First-principles data

rhombohedral ordered Al₁.₅Ga₀.₅O₃ (space group No. 148), neutral aluminum vacancy defect (site 1 of 2), supercell of 40 atoms by r2SCAN+rVV10 => calculated widest gap near the Fermi level 4.845 eV, calculated gap between filled and empty levels 0.045 eV [experimental value: Al1.5Ga0.5O3 (alloy, R-3c): band gap = 7.88 eV (film, XPS energy-loss onset)]
tetragonal BTaO₄ (space group No. 141), tungsten at the tantalum position, site fraction 1/6 by GGA-PBEsol => substitution energy 3.94 eV
RuAl2 (space group Fddd), Zn substituting for Al, 1 in 16 by PET-OMat-S (machine-learned potential) => substitution energy 0.70 eV
MgHf2O5 (space group Cmcm) by HSE06@PBE => calculated smallest direct gap 6.441 eV
triclinic Ge₆STe₅ (space group No. 1) by GGA-PBEsol (remark: doubtful: the k-mesh, or the interpolation on it, may be too coarse) => lattice constant a 4.198 Å, lattice constant b 7.146 Å, lattice constant c 10.83 Å
orthorhombic ordered Ta₀.₂₅Nb₀.₇₅N(100) (space group No. 44), 4.4 Å thick layer by PET-MAD-S 1.6 (machine-learned potential) => surface energy 3.28 J/m2
trigonal ordered SnS₁.₅Te₀.₅ (space group No. 156), neutral tin vacancy defect (next to 3 S and 3 Te), 24-atom host supercell, chemical potentials taken from the elemental phases by PBE+D3 (remark: doubtful: it includes the strain energy of another functional's geometry) => formation energy 1.14 eV
orthorhombic KHg₂(110) (space group No. 74), 10.8 Å thick layer by PET-OMAD-S (machine-learned potential) => surface energy 0.31 J/m2
rhombohedral Ti₃HfCN₃ (space group No. 160), neutral nitrogen vacancy defect (site 3 of 3), +4.5% biaxial strain in the (0001) plane, 32-atom supercell by GGA-PBEsol => density of states within about 0.4 eV of the Fermi level 0.372 states/eV per atom
trigonal GeSi₅(112̄0) (space group No. 156), d_slab = 7.8 Å, hydrogen termination by PW91 => ionization potential 4.77 eV
Ga3PAsSb (space group P3m1), neutral Ga-on-As antisite, 24-atom cell by GGA-PBEsol => density of states within about 0.4 eV of the Fermi level 0.207 states/eV per atom
delta-NbNi₃ by GGA-PBEsol => density of states within about 0.2 eV of the Fermi level 0.647 states/eV per atom
β-NaFeO2-type LiInSe₂ by GGA-PBE => formation energy -0.88 eV/atom
tetragonal LaNiBN (space group No. 129), neutral lanthanum vacancy defect, 32-atom host supercell, chemical potentials taken from the elemental phases by AM05 (remark: doubtful: it includes the strain energy of another functional's geometry) => formation energy 4.63 eV
hexagonal ordered Ge₁.₅Si₁.₅N₄ (space group No. 174) by r2SCAN0 => calculated widest gap near the Fermi level 5.883 eV, calculated gap between filled and empty levels 5.883 eV
rock-salt HfN (space group No. 225), sulfur at the nitrogen position, site fraction 1/27 by r²SCAN => density of states within about 0.4 eV of the Fermi level 0.291 states/eV per atom